* HfMoO₄ [P2₁/c]: DFT (PBE) theoretical band-gap energy 0.0 eV
* CrO₃ [Ama2], +1.5% uniaxial strain along [001]: PBE+D3(BJ) distance from oxygen to the furthest atom in its first coordination sphere 1.756 Å, average transverse strain -0.409 %
* CaZn₂N₂ [P3̄m1]: PET-OMAD-S (machine-learned potential) lowest zone-center optical phonon frequency (negative if imaginary) 151.9 cm^-1
* ordered Ge₁.₅Si₁.₅N₄ [P6̄], +1.6% biaxial strain in the (0001) plane: LAK (remark: doubtful) directional harmonic mean hole mass ⟨1/mh*⟩⁻¹ 2.721 mₑ
* Ta₂NbN₃ [P6̄]: MACE-MPA-0 (machine-learned potential) incompressibility 362 GPa
* ilmenite-type LiAsO₃: DFT-LDA theoretical smallest valence-to-conduction band gap at the same k-point 3.794 eV
* Ta2O5 [Cmmm], +1.5% biaxial strain in the (001) plane: DFT (PBE) (remark: doubtful) electron effective mass 0.42 mₑ
* alpha-GaPO₄: HSE06@PBE theoretical smallest valence-to-conduction band gap at the same k-point 6.415 eV [experiment: band gap = 7.1 eV]